Formula & Symmetry & Case & Functional & Remark & Result & observed \\
\hline
TiTa4Cr5 & P4/mmm & - & PBEsol & - & V/N 14 Å^3/atom & - \\
MnPd & P4/mmm & under uniaxial strain of +1.5% in the [001] direction & PBEsol & - & length of lattice vector a 2.765 Å; unit-cell parameter c 3.675 Å; theoretical density 9.535 g cm⁻³; mean distance to the closest neighbouring atom 2.683 Å; shortest Mn–neighbor distance in the first coordination shell 2.683 Å; distance from manganese to the furthest atom in its first coordination sphere 2.765 Å & unstrained MnPd (P4/mmm): a = 2.877, c = 3.585 Å (diffraction) \\
C4H9NO4S & Pc & - & HSE03 & - & calculated E_g^dir 5.474 eV & - \\
Zn2InP2 & I4/mmm & - & LDA & - & lowest zone-center optical phonon frequency (negative if imaginary) -32.36 cm-1 & - \\
LiFeBr2I2 & C2 & -1.5% (001) biaxial strain & PBEsol & - & V/N 33 Å^3/atom & - \\
Sc4S & Cmce & - & PBEsol & - & formation energy per atom -0.7 eV atom⁻¹ & - \\
L10 AuCu & - & under uniaxial strain of -0.8% in the [110] direction & vdW-DF3-opt2 & doubtful & mean Fermi speed 9.438 10⁵ m/s & - \\
Y3La3Ta2O14 & C2 & - & r2SCAN & - & harmonic average of the effective mass of holes over crystal directions 2.103 m0 & - \\
Ti3SbTe6 & R-3 & - & r2SCAN & - & formation energy per atom -0.6 eV atom⁻¹ & - \\
Ag3TiF7 & R3m & - & r2SCAN & - & 50th-percentile optical transition energy 7.774 eV & - \\
TaIr3 & I4/mmm & - & LDA & doubtful: it includes the strain energy of another functional's geometry & relative energy E_rel (reference: Pm-3m structure) 74.40 meV per atom & - \\
MgSnZnSe3 & P3m1 & - & PBEsol & - & theoretical density 5.689 g cm⁻³; mean distance to the closest neighbouring atom 2.740 Å; length of lattice vector a 3.929 Å; unit-cell parameter c 9.723 Å; ⟨d_NN⟩ (Mg site, 6-fold coordination) 2.746 Å & - \\
CaFeSi2 & Cmcm & under 2.5 GPa pressure & PBEsol+DMFT & - & long-time d-shell moment in the paramagnet (maximum over sites) 0.492 μB; largest equal-time local magnetic moment of any d shell 1.700 μB; mass enhancement m*/m 1.477 & - \\
Ba2SO & Pmma & - & r2SCAN & - & V/N 26 Å^3/atom & - \\
MgZrSe2 & P6_3/mmc & - & r2SCAN & - & formation energy per atom -1.4 eV atom⁻¹ & - \\
Sn4Se5 & I4/m & - & r2SCAN & - & V/N 28 Å^3/atom & - \\